DFT results

Task: estimate the PBEsol result for MnIrCoSn in F-43m (+2% strain along [110], no Poisson relaxation).
Answer: average DOS within approximately ±0.2 eV of the Fermi level 0.280 states/eV per atom, average electron speed at the Fermi level 5.911 10⁵ m/s, spin polarization near the Fermi level 85.81 %, maximum local spin moment 3.428 μ_B, ΔE vs. the undeformed cell 5.401 meV atom⁻¹ and uniaxial stress (tension positive) 6.100 GPa

Q: What does PBEsol give for Ba2CuWO6 in I4/mmm?
A: The average DOS within approximately ±0.2 eV of the Fermi level is 0.139 states/eV per atom, the spin polarization near the Fermi level is -16.71 % and the maximum local spin moment is 0.549 μ_B.

Task: estimate the MS1 result for CsCl-type MnPd ((111) biaxial strain, ε = -1%) (remark: not the ground state).
Answer: average DOS within approximately ±0.2 eV of the Fermi level 0.522 states/eV per atom, spin polarization near the Fermi level -41.21 %, maximum local spin moment 4.111 μ_B, ΔE vs. the undeformed cell 2.611 meV atom⁻¹ and mean in-plane stress σ_∥ (positive = tensile) -2.873 GPa
Measurements on unstrained MnPd (P4/mmm) find an ordered moment of 4.4 μB (for Mn, neutron diffraction).

Task: estimate the PBEsol result for Co5CuGa4 in P4/mmm.
Answer: average DOS within approximately ±0.2 eV of the Fermi level 0.724 states/eV per atom, spin polarization near the Fermi level -36.34 % and maximum local spin moment 0.389 μ_B

Task: estimate the r2SCAN+SOC result for Ca5Ga4Sn in P4/mmm.
Answer: average DOS within approximately ±0.2 eV of the Fermi level 0.382 states/eV per atom

Q: What does r2SCAN give for MnB (manganese monoboride) in Cmcm ((010) biaxial strain, ε = -1.6%)?
A: The average DOS within approximately ±0.2 eV of the Fermi level is 0.314 states/eV per atom, the average electron speed at the Fermi level is 3.658 10⁵ m/s, the spin polarization near the Fermi level is 6.70 % and the maximum local spin moment is 2.156 μ_B.

Task: estimate the TM result for ZrNiAuSi2 in I-4m2 (on the lattice of ZrNiCuSi2).
Answer: average DOS within approximately ±0.2 eV of the Fermi level 0.328 states/eV per atom

Q: What does PBEsol+SOC give for Pd8Li in I4/mmm (on the lattice of Pd8Cu)?
A: The average DOS within approximately ±0.2 eV of the Fermi level is 1.344 states/eV per atom.

Task: estimate the LAK result for Al3BN2P2 in P3m1.
Answer: average DOS within approximately ±0.2 eV of the Fermi level 0.018 states/eV per atom

Task: estimate the BEEF-vdW result for Ta5Mo in P-3m1.
Answer: average DOS within approximately ±0.2 eV of the Fermi level 1.174 states/eV per atom

Q: What does LDA give for CsCl-type neptunium monoselenide?
A: The average DOS within approximately ±0.2 eV of the Fermi level is 2.805 states/eV per atom, the average electron speed at the Fermi level is 1.415 10⁵ m/s, the spin polarization near the Fermi level is 83.41 % and the maximum local spin moment is 3.930 μ_B.
Measurements on NpSe (Fm-3m) find an ordered moment of 1.3 μB (for Np).

Q: What does PBEsol give for Ti2Fe2RhPdAl2 in P-4m2?
A: The average DOS within approximately ±0.2 eV of the Fermi level is 0.495 states/eV per atom, the spin polarization near the Fermi level is 1.71 % and the maximum local spin moment is 0.473 μ_B.

Q: What does PBEsol give for Cu8SnGe in P422 (+1% strain along [110], no Poisson relaxation)?
A: The average DOS within approximately ±0.2 eV of the Fermi level is 0.275 states/eV per atom, the ΔE vs. the undeformed cell is 0.668 meV atom⁻¹ and the uniaxial stress (tension positive) is 1.748 GPa.

Q: What does r2SCAN-L give for Sc2CoAl4Ge2 in I4/mmm (-3.6% biaxial strain in the (100) plane)?
A: The average DOS within approximately ±0.2 eV of the Fermi level is 0.273 states/eV per atom.

Task: estimate the LDA result for NpPt in Cmcm ((001) biaxial strain, ε = +1%).
Answer: average DOS within approximately ±0.2 eV of the Fermi level 3.982 states/eV per atom, average electron speed at the Fermi level 0.984 10⁵ m/s, spin polarization near the Fermi level 83.61 % and maximum local spin moment 3.384 μ_B

Q: What does OFR2 give for SrPdAl3 in I4mm?
A: The average DOS within approximately ±0.2 eV of the Fermi level is 0.437 states/eV per atom.

Q: What does LDA give for NbVRu3Si2 in R3m ((0001) biaxial strain, ε = +3%)?
A: The average DOS within approximately ±0.2 eV of the Fermi level is 0.128 states/eV per atom.

Q: What does r2SCAN give for Pt2AuSn4 in R-3m?
A: The average DOS within approximately ±0.2 eV of the Fermi level is 0.306 states/eV per atom.

Q: What does PBEsol give for Y3PdIn5 in P-62m (+1.5% strain along [1-100], no Poisson relaxation)?
A: The average DOS within approximately ±0.2 eV of the Fermi level is 0.323 states/eV per atom, the ΔE vs. the undeformed cell is 2.118 meV atom⁻¹ and the uniaxial stress (tension positive) is 1.890 GPa.

Q: What does PBEsol give for Fe5Co2Pt2Ni in P4mm ((100) biaxial strain, ε = -2.4%)?
A: The average DOS within approximately ±0.2 eV of the Fermi level is 0.888 states/eV per atom, the spin polarization near the Fermi level is -59.77 %, the maximum local spin moment is 2.835 μ_B, the ΔE vs. the undeformed cell is 16.51 meV atom⁻¹ and the mean in-plane stress σ_∥ (positive = tensile) is -8.636 GPa.

Task: estimate the HSE06 result for Hf2PdP in Cmcm.
Answer: average DOS within approximately ±0.2 eV of the Fermi level 0.491 states/eV per atom

Task: estimate the r2SCAN result for ScO2 in I41/amd.
Answer: average DOS within approximately ±0.2 eV of the Fermi level 1.447 states/eV per atom and relative total energy (C2/m phase taken as zero) 517.2 meV atom⁻¹

Task: estimate the TPSS result for Zr2TiCN2 in P3m1.
Answer: average DOS within approximately ±0.2 eV of the Fermi level 0.327 states/eV per atom

Q: What does r2SCAN give for PdTe5 in Cmmm (remark: doubtful)?
A: The average DOS within approximately ±0.2 eV of the Fermi level is 0.291 states/eV per atom.